Computed values

ordered Ac2Te2.5Se0.5 (space group P21/m, no. 11) by r2SCAN+rVV10 => density ρ 7.36 g cm⁻³, energy above the convex hull of competing phases 25 meV per atom, cohesive energy 5.03 eV/atom
BiOF (space group I4/m, no. 87) by DFT-HSE06 => V/N 22.1 Å^3/atom; vs measured: BiOF (P4/nmm): volume 14.57 Å³/atom (diffraction)